trigonal HfVSe4 (P-3m1, no. 164), superlattice with 1/1 periodicity by sX-LDA -> calculated energy band gap 0.0 eV
zincblende boron arsenide by DD-PBE0 -> median energy of optical transitions 6.442 eV
hexagonal Ba2Co3Rh3Pb4 (P6/mmm, no. 191), superlattice with 2/2 periodicity by HSE06 -> calculated energy band gap 0.0 eV
cubic ceria by HSE06 -> cell volume per atom 13 A^3/atom [experiment: volume = 13.20 Å³/atom (diffraction)]
hexagonal barium disilicide (P6/mmm, no. 191) by PBEsol (remark: doubtful: differences from other cells or methods may come from unequal k-meshes, smearings or other settings) -> bulk modulus 56 GPa [experiment: BaSi2 (Pnma): bulk modulus = 27.94 GPa (powder, high-pressure X-ray diffraction)]
orthorhombic In4AlBP2Bi4 (C222, no. 21), superlattice with 1/1 periodicity by r2SCAN -> cell volume per atom 30 A^3/atom
rhombohedral NaLiTa2O6 (R3, no. 146), superlattice with 1/1 periodicity by r2SCAN -> harmonic mean of the directional hole effective masses 2.540 m0
orthorhombic ordered GeAs0.5P0.5 (Aem2, no. 39), superlattice with 2/2 periodicity by SOGGA -> cell volume per atom 18 A^3/atom
trigonal YLu (P-3m1, no. 164), superlattice with 4/4 periodicity by r²SCAN-L -> density of electronic states g(E) within roughly 0.4 eV on either side of the Fermi level 1.630 states/eV per atom
tetragonal La2Lu2SiGeO (P4/mmm, no. 123), superlattice with 2/2 periodicity by SevenNet-l3i5 (machine-learned potential) -> cell volume per atom 23 A^3/atom
Pt2B (Pnnm) by HSE06 -> bulk modulus 244 GPa
rhombohedral FeCoPt6 (R-3m, no. 166), superlattice with 2/2 periodicity by PBEsol -> net magnetic moment μ 0.8 μB/atom